Calculated properties

According to DFT (r2SCAN), AgGaSeTe [I212121, No. 24] (remark: without LO-TO splitting) has a top zone-centre optical mode of 226 cm⁻¹. According to hybrid DFT (HSE06), moganite (silicon dioxide) [C2/c, No. 15] ((010) biaxial strain, ε = +0.5%) has a computed VBM–CBM gap of 7.7 eV. Experimentally, unstrained SiO2 (amorphous, fused silica) has a band gap of 9.0 eV (298 K). According to hybrid DFT (HSE06), Y3Rh2Ag [P4/mmm, No. 123] ((001) biaxial strain, ε = +0.75%) has an average of the two in-plane principal stresses (tension taken as positive) of 1.292 GPa. According to PET-OMat-S (machine-learned potential), Sr4SiGeO8 [F222, No. 22] (under +0.75% shear between [100] and [001]) (remark: without LO-TO splitting) has a top zone-centre optical mode of 845 cm⁻¹. At the WC level, γ′-trinickel aluminide ((110) biaxial strain, ε = +3.6%) (remark: doubtful: the smearing may have much effect on the result) shows a magnetization M of 0.2 Bohr magnetons per atom. Measurements on unstrained Ni3Al (L12, Pm-3m) find a saturation moment per atom of 0.0575 μB. According to DFT (PBEsol), MgZn3Ge4As8 [P1] has an enthalpy of formation of -0.1 eV atom⁻¹. According to HSEsol+SOC, Pb2BeSSe2 [Imm2, No. 44] has a V/N of 23 A^3/atom. According to DFT (PBEsol), TaTiGe [P-62m, No. 189] (constrained to the ZrTiGe lattice) (remark: doubtful) has a ρ_ab (phonon-limited, 300 K) of 173.2 μΩ·cm, a phonon-limited resistivity along the c axis at 300 K of 259.6 μΩ·cm, an electron-phonon mass enhancement parameter λ of 0.525 and an electron mean free path at 300 K of 1.709 nm. At the DFT (PBEsol) level, VMoSi2C4 [P3m1, No. 156] shows a V/N of 11 A^3/atom. According to hybrid DFT (HSE06), AlPSe4 [I-4, No. 82] (constrained to the AlPS4 lattice) has a computed minimum direct band gap of 2.431 eV. According to DFT (PBEsol), Ag2Zn5Al [I4/mmm, No. 139] has a room-temperature resistivity of 8 μΩ·cm. According to DFT (PBEsol), Mg2Zn3O5 [Cm, No. 8] has a static ε_r of 8. At the DFT (r2SCAN) level, Heusler MgNi2In [Fm-3m, No. 225] (remark: without LO-TO splitting) shows a top zone-centre optical mode of 288 cm⁻¹. According to DFT (LDA), KRbCdSnCl6 [R3] has a V/N of 28 A^3/atom. According to hybrid DFT (HSE06), InGa4P2As3 [R3m] (at 3 GPa) has an a of 3.967 angstrom, a length of lattice vector c of 48.69 angstrom, a ρ of 5.108 g/cm³, a mean distance to the closest neighbouring atom of 2.394 angstrom, a min. P–1NN distance of 2.332 angstrom and a longest center-to-vertex distance in the P coordination polyhedron of 2.475 angstrom. At the PBEsol+D3 level, MgZn2SSe2 [I-4m2, No. 119] ((100) biaxial strain, ε = +2%) shows a computed VBM–CBM gap of 1.5 eV. At the DFT (PBEsol) level, LaFeMnSi2 [I-4m2, No. 119] shows a V/N of 16 A^3/atom. At the MACE-MPA-0 (machine-learned potential) level, TlAsSe2 [R3m, No. 160] (constrained to the TlAsTe2 lattice) shows a lowest zone-center optical phonon frequency (negative if imaginary) of -57.72 cm⁻¹. According to r2SCAN+rVV10, HfW2S2Se4 [P3m1, No. 156] has an enthalpy of formation of -0.8 eV atom⁻¹. According to DFT (PBEsol), Ba2Mg3Si [R-3m, No. 166] has a product of resistivity and electron mean free path in the ab plane of 28.09 10⁻¹⁶ Ω m², a bulk resistivity × MFP, c direction of 12.64 10⁻¹⁶ Ω m², a ν_VRH of 0.244, a polycrystalline longitudinal elastic wave velocity v_l of 3.957 km s⁻¹, a transverse elastic wave velocity in the polycrystal of 2.303 km s⁻¹ and a Θ_D (elastic) of 249.7 K. At the HSE06+D3(BJ) level, P (elemental phosphorus) [Amm2, No. 38] ((001) biaxial strain, ε = +2%) shows a computed VBM–CBM gap of 1.6 eV. In the lab, unstrained P (black phosphorus (orthorhombic), Cmce) shows a band gap of 0.33 eV (4.4 K, scanning tunneling spectroscopy). According to DFT (PBEsol), VAl2 [Cmmm, No. 65] (constrained to the TiAl2 lattice) has a computed VBM–CBM gap of 0.0 eV. According to HSEsol, B3P2Sb [P3m1, No. 156] has a computed VBM–CBM gap of 0.5 eV. At the hybrid DFT (HSE06) level, LiPF6 [Fm-3m] shows an a of 7.312 angstrom, a ρ of 2.581 g/cm³ and a mean distance to the closest neighbouring atom of 1.663 angstrom. As measured, LiPF6 (R-3) has a density of 2.84 g/cm³.